rigid-ion Morse (force field) predicts that Zr2SrBaO6 (P4/mmm, tetragonal) (+3% biaxial strain in (001), no Poisson relaxation) has an energy relative to the unstrained cell of 33.60 meV/atom and a mean in-plane stress, positive in tension of 11.22 GPa. rigid-ion Morse (force field) gives cubic ZrSrO3 (under an applied pressure of 6 GPa) (remark: without LO-TO splitting) a highest zone-center phonon frequency of 936 cm-1. PET-OMat-S (machine-learned potential) gives NbV2TiO8 (Cmm2, orthorhombic) (uniaxial strain ε = -1% along [001]) an energy relative to the unstrained cell of 0.817 meV/atom and a uniaxial stress, positive in tension of -2.478 GPa. DFT (PBEsol) gives RuNiAl2 (P4/mmm) a lowest optical phonon at the zone centre (negative if imaginary) of 166.8 cm⁻¹. DFT (PBE) predicts that Mo5W3N8 (Cm, monoclinic) (-1% equibiaxial strain in (001)) has a density of states within about 0.4 eV of the Fermi level of 0.399 states/eV per atom. DFT (PBE) predicts that InCo2Sb (P21, monoclinic) has a volume of 16.7 Å³/atom. DFT (PBEsol) predicts that CO2 (C2) has a volume of 9.2 Å³/atom. In experiments on CO2 (Pa-3), the volume is 14.82 Å³/atom (150 K, diffraction). HSE06@PBE predicts that Cd2MgSeTe2 (Cm, monoclinic) (uniaxial strain ε = +1.5% along [010]) has a calculated smallest direct gap of 1.858 eV. r2SCAN meta-GGA gives InNiCo2 (I4/mmm, tetragonal) a calculated band gap of 0.00 eV. SevenNet-0 (machine-learned potential) gives ZrCe2S6 (P-3m1, trigonal) a shear modulus (Hill average) of 19.58 GPa, a Young's modulus (Hill average) of 54.30 GPa, an elastic constant C11 of 108.8 GPa, an elastic constant C12 of 66.61 GPa, an elastic constant C13 of 70.27 GPa and an elastic constant C33 of 89.87 GPa. PBE+U gives K2AgFeF6 (I4/mmm) a net magnetic moment of 0.00 μB/atom. PET-MAD-S 1.6+D3(BJ) (machine-learned potential) predicts that Sn2TiSiO8 (P3m1, trigonal) (under an applied pressure of 4 GPa) has a volume of 23.3 Å³/atom. MS2 gives cubic perovskite SnPbO3 a mean electron effective mass of 0.25 m_e. DFT (PBEsol) predicts that LuMn4Al8 (I4/mmm) (at 4 GPa) has a change in volume of -2.577 %. PBE+D3 predicts that SnSiC2 (R3m, rhombohedral) has a volume of 13.9 Å³/atom. DFT (PBE) predicts that RuFeTe2Se2 (P2/m) (remark: doubtful) has a shortest distance from Fe to its first shell of neighbours of 2.426 Å and a longest distance from Fe to its first shell of neighbours of 2.525 Å. DFT (PBE) gives InB5AsSb5 (Cm, monoclinic) a volume of 20.0 Å³/atom. r2SCAN+rVV10 predicts that CrN (I4/mmm) (+1% uniaxial strain along [001]) (remark: doubtful) has a density of states within about 0.4 eV of the Fermi level of 0.138 states/eV per atom. EAM (force field) predicts that CuAl2-type NiZr2 (+1.6% equibiaxial strain in (001)) has an energy relative to the unstrained cell of 3.987 meV/atom and a mean in-plane stress, positive in tension of 2.221 GPa. DFT (PBEsol) gives TiHfSe4 (Cmmm, orthorhombic) (uniaxial strain ε = +3% along [100]) a density of states within about 0.2 eV of the Fermi level of 0.142 states/eV per atom, an energy relative to the unstrained cell of 8.880 meV/atom and a uniaxial stress, positive in tension of 4.037 GPa. MACE-MPA-0 (machine-learned potential) predicts that W2Nb (Fmmm, orthorhombic) (+1.6% equibiaxial strain in (001)) has an energy relative to the unstrained cell of 11.53 meV/atom and a mean in-plane stress, positive in tension of 6.624 GPa. DFT (PBE) predicts that SnPbCs4Se6 (Cm, monoclinic) (+3% equibiaxial strain in (001)) has a longest distance from Cs to its first shell of neighbours of 4.594 Å and a strain normal to the (001) plane of -1.877 %. PBE+D4 predicts that BaZnAsF (P4/nmm) (-2.4% uniaxial strain along [100], other dimensions held) has a calculated smallest direct gap of 0.302 eV. PBE+U gives MgFeF4 (Cmmm) (-1.5% uniaxial strain along [001]) a volume of 11.9 Å³/atom.